{"compound": "In₃PAs₂", "space_group": "P6₃mc", "method": "GFN1-xTB (tight binding)", "volume [Å³ per atom]": 27.5}
{"compound": "Hf2Zr3O10", "space_group": "R-3m", "system": "at 10 GPa", "method": "SevenNet-0+D3(BJ) (machine-learned potential)", "volume [Å³ per atom]": 10.6}
{"compound": "NbW₃CrN₅", "space_group": "P3m1", "system": "-1% (0001) biaxial strain", "method": "DFT-PBE", "volume [Å³ per atom]": 10.0}
{"compound": "RuCo2NiSi8", "space_group": "C2/m", "system": "-2% biaxial strain in the (100) plane", "method": "DFT-PBEsol", "volume [Å³ per atom]": 12.9}
{"compound": "YTaO4", "space_group": "P-4m2", "system": "at 4 GPa", "method": "PET-OMAD-S (machine-learned potential)", "volume [Å³ per atom]": 11.0, "observed": "YTaO4 (P2/c) at ambient pressure: volume = 12.22 Å³/atom (diffraction)"}
{"compound": "ordered Sn₀.₂₅Ge₀.₁₂₅Si₀.₆₂₅", "space_group": "Cmm2", "method": "DFT-r2SCAN", "volume [Å³ per atom]": 23.7}
{"compound": "Au₂AgSn", "space_group": "P6̄m2", "system": "-2% (0001) biaxial strain", "method": "DFT (LDA)", "volume [Å³ per atom]": 20.4}
{"compound": "YGa₄N₅", "space_group": "Immm", "method": "PET-OMAD-S (machine-learned potential)", "volume [Å³ per atom]": 10.5}
{"compound": "ordered W₀.₂₅Mo₀.₇₅O₂", "space_group": "P6̄m2", "method": "rev-vdW-DF2", "volume [Å³ per atom]": 11.5}
{"compound": "CuAu-I ordered GaInAs2", "space_group": "P-4m2", "system": "+1% biaxial strain in the (001) plane", "method": "DFT-PBEsol", "volume [Å³ per atom]": 25.6}
{"compound": "W₂MoGe₃Si₃", "space_group": "I4mm", "system": "-1% (001) biaxial strain", "method": "DFT-r2SCAN", "volume [Å³ per atom]": 14.0}
{"compound": "CuAgB₂H₈", "space_group": "P3m1", "method": "PET-OMAD-S (machine-learned potential)", "volume [Å³ per atom]": 9.0}